Calculations on orthorhombic BeSiN2 [Pna21] with HSEsol yield a calculated band gap of 6.4 eV.

Calculations on orthorhombic sodium gold zirconium telluride (NaAu3ZrTe4) [Ima2] with PBEsol yield a frequency of the highest optical mode at Γ in the computed cell of 232.2 cm^-1.

Calculations on orthorhombic niobium molybdenum boride (NbMoB2) [Amm2] with MACE-MPA-0 (machine-learned potential) yield a K_0 of 328 GPa.

With SevenNet-l3i5 (machine-learned potential), we obtain for orthorhombic intermetallic RuIr4Ni [Amm2] a K_0 of 301 GPa.

With r2SCAN, we obtain for alpha-Mn2O3 [Ia-3] a volume per atom of 10 Å3/atom. When it is measured, the volume is 10.45 Å³/atom (diffraction).

Calculations on tetragonal hafnium tantalum oxide (HfTaO4) [P4/nmm] (external pressure of 15 GPa) with r2SCAN yield a volume per atom of 10 Å3/atom.

With r2SCAN, we obtain for tetragonal PdCuAsO [P4/nmm] ((001)-plane biaxial strain: +1.5%) (remark: doubtful) an energy difference ΔE with respect to the unstrained lattice of 4.515 meV per atom.

With PBEsol+DMFT, we obtain for hexagonal manganese chromium phosphide (MnCrP2) [P63/mmc] a largest local d moment surviving at long times in the paramagnet of 1.030 μ_B, a largest unscreened (instantaneous) d-shell local moment of 2.126 μ_B and a quasiparticle mass enhancement factor m*/m_b of 2.194.